crystal & symmetry & case & theory & remark & result & experimental value \\
\hline
Tl3BS3 & #11 & arsenic incorporated on the sulfur sublattice (As_S) (site 2 of 2), 1-in-12 replacement & rVV10 & - & ΔE_sub 2.50 eV & - \\
CoNi4Cu3 & P2/m & neutral Cu vacancy (next to 2 Co, 3 Cu and 7 Ni), 32-atom cell & r2SCAN & - & average nearest-neighbor outward relaxation at the defect site -0.035 angstrom; maximum host-atom displacement Δr_max 0.073 angstrom & - \\
ordered Cs0.5K0.5C & #62 & (010) facet, t_film = 11.7 Å & SG4 & - & E_vac − E_VBM 3.17 eV & - \\
VPd5 & #65 & (100) facet, t_film = 7.7 Å & LDA & - & theoretical band gap 0.00 eV & - \\
face-centered cubic Au & - & (10-11) facet, t_film = 12.1 Å & PBEsol & - & average nearest-neighbor distance ⟨dNN⟩ 2.873 angstrom; z_max − z_min of the slab's atomic positions 9.378 angstrom; shortest interatomic distance d_min 2.865 angstrom & - \\
ordered In0.2Ga0.8As0.4Sb0.6 & #8 & neutral arsenic-on-gallium antisite (As_Ga) (next to 1 As and 3 Sb), 30-atom cell, μi = μi(pure element) & r2SCAN & doubtful: it includes the strain energy of another functional's geometry & defect formation energy 1.89 eV & - \\
Cd3Zn2HgO6 & #12 & - & r2SCAN & - & formation energy per atom -1.13 eV atom⁻¹ & - \\
Cs8AgAuBr6 & #71 & - & r2SCAN & - & mixing energy relative to Cs4AuBr3 and Cs4AgBr3 in the Cmmm structure 0.323 meV per atom & - \\
Rb2Ni3S4 & Fmmm & (110) surface, 7.5 Å film & r2SCAN+rVV10 & doubtful: it includes the strain energy of another functional's geometry & surface energy per unit area 0.97 J/m2 & - \\
rock salt CdO & - & - & PBEsol & - & volume 13.0 Å3/atom & volume = 12.94 Å³/atom (diffraction) \\
Mg14GaSn & #187 & neutral gallium-on-magnesium antisite (Ga_Mg) (next to 12 Mg), 32-atom cell, μi = μi(pure element) & SevenNet-0 (machine-learned potential) & - & defect formation energy -0.34 eV & - \\
NiAg2Cu4 & I4mm & (100) surface, 6.9 Å film & r2SCAN & doubtful: the cells may differ in a second way, such as a distortion that only some of them made, so their differences needn't come from the stated change & work function 4.25 eV & - \\
CoNi4Si10 & C2/m & neutral Co-on-Si antisite (site 1 of 5), 45-atom cell, from the pure elements & PBEsol & - & defect formation energy 0.11 eV & - \\
Si4CGe3 & #121 & (100) facet, t_film = 13.1 Å & r2SCAN & - & E_vac − E_VBM 4.96 eV & - \\
ordered Zr0.6Ti0.4N & #71 & - & PBEsol & - & softest optical mode frequency at q = 0 (negative if unstable) 151.3 cm-1 & - \\
L12 FePd3 & - & indium incorporated on the palladium sublattice (In_Pd), 1-in-24 replacement & PBEsol & - & density of states within about 0.4 eV of the Fermi energy 1.018 states/eV per atom; near-EF spin polarization -58.00 %; net magnetic moment of the simulation cell (spin only) 33.26 μ_B; largest atomic spin magnetic moment 3.322 μ_B & - \\
Co3Ag2 & #156 & - & PBEsol+DMFT & - & largest long-lived d-shell local moment in the paramagnetic state 1.655 μ_B; largest instantaneous d-shell magnetic moment 1.879 μ_B & - \\
Rb2PdH2 & I4/mmm & (001) surface, 12.7 Å film & optPBE-vdW & - & E_vac − E_VBM 2.17 eV & - \\
CrPd8 & I4/mmm & (100) surface, 12.3 Å film & PBEsol & not the ground state & density of states within about 0.2 eV of the Fermi energy 1.734 states/eV per atom; near-EF spin polarization 35.63 %; largest atomic spin magnetic moment 2.752 μ_B & - \\
Sc3NO3 & #11 & chlorine incorporated on the oxygen sublattice (Cl_O) (site 3 of 3), 1-in-12 replacement & PBEsol & - & ΔE_sub 4.33 eV & - \\
fluorite-type CoSi2 & Fm-3m & Sb substituting for Co, 1 in 8 & r2SCAN & - & density of states within about 0.4 eV of the Fermi energy 0.206 states/eV per atom & - \\
RbK2Cu3As2 & #166 & neutral rubidium monovacancy (V_Rb), 32-atom cell, μi = μi(pure element) & mBEEF & doubtful: it includes the strain energy of another functional's geometry & defect formation energy 1.59 eV & - \\
Ga5Al2Sb7 & Cm & - & HSE06 & - & theoretical widest gap in the density of states around EF 0.957 eV; theoretical energy of the lowest unoccupied state relative to the highest occupied state 0.957 eV & - \\
Ba2PdAu6Si & R-3m & - & PBEsol & - & density of states within about 0.2 eV of the Fermi energy 0.417 states/eV per atom; isotropic shear modulus μ (Hill approximation) 21.37 GPa; Hill Young's modulus EH 59.11 GPa; elastic tensor component C11 120.4 GPa; elastic tensor component C12 66.32 GPa; elastic tensor component C13 70.48 GPa & - \\
BaAu & #62 & (100) facet, t_film = 8.3 Å & r2SCAN & - & density of states within about 0.2 eV of the Fermi energy 0.771 states/eV per atom & - \\
ordered GaGeTe0.75S0.25 & #6 & - & TASK & - & electron band mass 0.17 m₀ & - \\
PbSnSeTe & P2/m & - & r2SCAN & - & a 7.681 angstrom; b 4.436 angstrom; unit cell dimension c 7.695 angstrom & - \\
ordered Sc1.5In0.5N & #194 & - & PET-OMAD-S (machine-learned potential) & - & elastic tensor component C44 72.55 GPa; Poisson's ratio (Voigt–Reuss–Hill average) 0.221 & - \\
YAl3O6 & #15 & (100) facet, t_film = 9.6 Å & HSE12s & - & theoretical band gap 4.24 eV & - \\
ordered Mg0.5Cd0.5S0.75Se0.25 & #8 & - & r2SCAN & - & formation energy per atom -1.21 eV atom⁻¹ & - \\
Sr3LaPd4As4 & C2/m & - & r2SCAN & - & average distance between La and its 12 nearest neighbours 3.270 angstrom; average distance between Sr and its 12 nearest neighbours 3.317 angstrom & - \\
TiSi & #65 & (010) facet, t_film = 8.3 Å & r2SCAN+rVV10 & - & density of states within about 0.2 eV of the Fermi energy 0.748 states/eV per atom & - \\